Calculated properties

## rhombohedral chromium sesquiselenide
PBEsol results
density of states within about 0.2 eV of the Fermi energy: 0.225 states/eV per atom
spin polarisation near the Fermi level: 91.53 %
largest local magnetic moment (spin contribution): 2.812 μ_B
experimental value: ordered moment = 2.6 μB (for Cr, 6.5 K, quoted from the magnetic structure study of Adachi et al.)

## Cu2HgSnSTe3 (Cm, #8), +3% uniaxial strain along [010], other dimensions held
BEEF-vdW results
density of states within about 0.2 eV of the Fermi energy: 0.069 states/eV per atom